crystal & space group & case & functional & remark & V/N [Å^3/atom] & lab value \\
\hline
IrCo3 & P-6m2 & - & PBE & - & 12.1 & - \\
FeCdSb₂S₂ & Pm, #6 & - & LDA & - & 19.7 & - \\
Sr2NI & R-3m & - & PET-MAD-S 1.6 (machine-learned potential) & - & 27.0 & volume = 26.69 Å³/atom (150 K, diffraction) \\
ordered Al₀.₅Ga₀.₅P & P4̄m2, #115 & - & PBE+D3(BJ) & - & 20.2 & - \\
Na₂ZnSe₂ & Ibam, #72 & - & PET-OMat-S+D3(BJ) (machine-learned potential) & - & 22.8 & - \\
ordered Hf₀.₅Ti₀.₅IrSi₂ & Pm, #6 & at 6 GPa & MACE-MPA-0 (machine-learned potential) & doubtful: it relaxed to a cell whose proportions differ from the given one's by over 8% & 14.2 & - \\
ordered Ba₀.₅Ca₀.₅Ti₀.₅Zr₀.₅O₃ & F4̄3m, #216 & - & r2SCAN & - & 13.2 & - \\
ordered In₀.₇₅Ga₀.₂₅N & Pc, #7 & - & LDA & - & 14.2 & - \\
ZrBeSi & P63/mmc & -2% biaxial strain in the (11-20) plane & LDA & - & 13.6 & - \\
indium(III) arsenide & - & +2% (001) biaxial strain & revPBE & - & 30.8 & unstrained InAs (F-43m): volume = 27.79 Å³/atom (diffraction) \\
InGa₂Al₃P₆ & Pm, #6 & - & LDA & - & 20.8 & - \\
indium(II) telluride & Fm3̄m, #225 & -3% [001] uniaxial strain & PBE & - & 30.6 & unstrained InTe (Fm-3m): volume = 29.22 Å³/atom (diffraction) \\